compound  space group  system  functional  remark  net spin moment [Bohr magnetons per atom]  expt.
MgV₂Rh₃  P4/mmm, tetragonal  -  WC  -  0.0  -
Ir2Ni  P-3m1  +2% uniaxial strain along [11-20]  rMS-RPBEl  -  0.1  -
CaVNiAs₂  I4̄m2, tetragonal  on the lattice of SrVNiAs2  r²SCAN  -  0.3  -
TaZrMn4  F-43m  -  rev-vdW-DF2+SOC  -  0.4  -
Rh₂FeGa  P4/mmm, tetragonal  -  HISS  -  1.2  -
CuNiCo₄  F4̄3m, cubic  -  LDA  -  1.2  -
FeCo₂PtN  P4/mmm, tetragonal  -  PBEsol+SOC  -  1.2  -
CaCrMnP₂  I4̄m2, tetragonal  -  LDA  -  0.5  -
Fe₂Ni₃Cu  P4/mmm, tetragonal  -  GGA-PBEsol  -  1.1  -
L10 CoPt  -  -1% uniaxial strain along [001]  revTPSS  -  1.1  unstrained CoPt (P4/mmm): net moment 1.2 μB/atom
Nb₃Ni  Pm3̄n, cubic  on the lattice of Nb3Pt  LDA  -  0.0  -
CrPb4  Im-3m  -  HSE  not the ground state  0.7  -
ScMnPb  P6₃/mmc, hexagonal  -  HSE  -  1.5  -
RbMoSO₆  P312, trigonal  -  PBEsol+U  -  0.1  -
TaNiAl  P-6m2  on the lattice of TaNiGa  WC  -  0.0  -
Zr₅VAu₂  P4̄m2, tetragonal  -  GGA-PBEsol  not the ground state  0.1  -